HSE06 gives neutral Te_Pd (site 3 of 5) in CrPd₁₄Te [P4/mmm] (simulation box of 32 atoms) (remark: doubtful) a net spin moment of the cell of 8.219 μB.
r2SCAN-L predicts that Hf2ZrNi4Si4 [C2/m] has a density of states within about 0.4 eV of the Fermi level of 0.369 states/eV per atom.
HSE06 gives Zn_Al (next to 6 Al, 3 Cu and 3 W) in ordered W₀.₅Mo₀.₅CuAl₄ [P312] (1 out of 24) a density of states within about 0.4 eV of the Fermi level of 0.396 states/eV per atom.
r2SCAN gives neutral V_Pd (11-fold site) in SrPd₆Si₄ [P-6m2] (33-atom supercell, referenced to the pure elements) a formation energy of 2.03 eV.
HSE06+D3(BJ) predicts that Cr_Ga (site 1 of 2) in 2H ε-gallium selenide (1 out of 16) has a calculated widest gap near the Fermi level of 0.613 eV, a calculated gap between filled and empty levels of 0.000 eV, a net spin moment of the cell of 3 μB and a largest spin moment on one atom of 3.483 μB. Measurements on undoped GaSe (P-6m2) find a band gap of 2.03 eV (300 K, quoted from Bube 1960).
PBEsol predicts that neutral Hᵢ in Ca₂Pd₃Au [R-3m] (simulation box of 24 atoms) has a density of states within about 0.4 eV of the Fermi level of 0.431 states/eV per atom.
r2SCAN gives the (110) face of HfPd₅In₄ [P4/mmm] (t_film = 4.7 Å) a mean distance to the nearest neighbour of 2.726 Å, a distance between the film's outermost nuclei of 2.886 Å and a shortest distance between two atoms of 2.648 Å.
optPBE-vdW gives Mg2Ga5 [I4/mmm] a density of states within about 0.4 eV of the Fermi level of 0.273 states/eV per atom.
PBEsol gives Hf_Zr in Zr₂ZnGa₃ [R-3m] (1 out of 8) a substitution energy of 0.35 eV.
r2SCAN+rVV10 predicts that a freestanding sheet of MnSnSe₄ [C2/m] (layer number N = 1) (remark: doubtful) has a work function of 5.89 eV.
HSE06 predicts that the (10-10) face of potassium bismuth sulfide [P-3m1] (t_film = 10.5 Å) (remark: doubtful: it includes the strain energy of another functional's geometry) has a surface energy of 0.28 J/m².
WC predicts that the (10-10) surface of La3Pd6Zn2Al [P-3m1] (9.8 Å film) has a density of states within about 0.2 eV of the Fermi level of 0.621 states/eV per atom.